Computed values

tetragonal Na₂SeO₄ (space group I4̄2m, tetragonal), same cell size and shape as Na₂TeO₄ | GGA-PBEsol | lowest optical-branch frequency at the BZ center (negative for an imaginary mode) 103.0 1/cm | average electronic part of the relative permittivity 2.077 | directionally averaged long-wavelength refractive index 1.441 | birefringence Δn (n_e − n_o) 0.009 [observed: unstrained Na2SeO4 (Fddd): refractive index = 1.506 (powder, at 589 nm, least principal value, grain immersion)]
tetragonal Sn₂CuIn (space group P4/mmm, tetragonal) | HSE (remark: doubtful: it includes the strain energy of another functional's geometry) | formation enthalpy 0.22 eV/atom
monoclinic Al₇GaP₃As₄Sb (space group Pm, monoclinic) | r²SCAN | calculated electronic band gap 1.06 eV
orthorhombic K₂CdTe₂ (space group Ibam, orthorhombic) | r²SCAN (remark: without LO-TO splitting) | highest optical phonon frequency at Γ 158 1/cm
CdHg2MgTe4 (space group I-4) | GGA-PBEsol | orientationally averaged effective hole mass (harmonic average) 0.097 m_e | G_VRH 13.29 GPa | Young's modulus E in the Hill approximation 35.90 GPa | C11 50.31 GPa | C12 34.70 GPa
orthorhombic MgGeAs₂ (space group Pna2₁, orthorhombic) | r²SCAN | lowest optical-branch frequency at the BZ center (negative for an imaginary mode) 57.70 1/cm
orthorhombic Sc₅Ga₃N₈ (space group Immm, orthorhombic) | GGA-PBEsol (remark: doubtful) | average electronic part of the relative permittivity 10.83 | directionally averaged long-wavelength refractive index 3.291
monoclinic ZnHgSe₂ (space group Cm, monoclinic), under uniaxial strain of +1% in the [001] direction | Stillinger-Weber (force field) | volume 25.4 Å³ per atom